Calculated properties

crystal  space group  method  formation energy [eV per atom]  experiment
CaNiIn2  Cmcm  r2SCAN meta-GGA  -0.44  -
Ti6Al2H  Fm-3m  r2SCAN meta-GGA  -0.35  -
tetragonal ordered AgIn0.5Ga0.5S2  I-4  r2SCANh  -0.64  -
triclinic Fe6K2O11  P1  r2SCAN+U  -1.51  -
orthorhombic CGaTaTi  Pnma  DFT (PBE)  -0.69  -
monoclinic CaMgO8U2  C2/m  r2SCAN meta-GGA  -3.31  -
orthorhombic Cu2S3Si  Cmc21  r2SCAN meta-GGA  -0.55  -
TaBr3  P-62m  r2SCAN+rVV10  -0.91  -
CsNa2Sb  Pmmn  r2SCAN meta-GGA  -0.57  -
YWN3  R3c  r2SCAN meta-GGA  -1.18  -
hexagonal MnNi4O5  P63/mmc  r2SCAN+U  -1.35  -
tetragonal BaMoO3  P4/mmm  r2SCAN+U  -2.64  BaMoO3 (Pm-3m): formation enthalpy = -1227 kJ/mol, or -2.543 eV per atom (give or take 0.031, at 298 K, by bomb calorimetry and emf)
ThIr2Si2  I4/mmm  r2SCAN meta-GGA  -0.99  -
hexagonal CN2Ni  P63/mmc  r2SCAN+rVV10  0.00  -
Ti6Al2CO  P4/mbm  r2SCAN meta-GGA  -0.99  -
tetragonal EuIrSbZn2  I4mm  r2SCAN meta-GGA  -0.48  -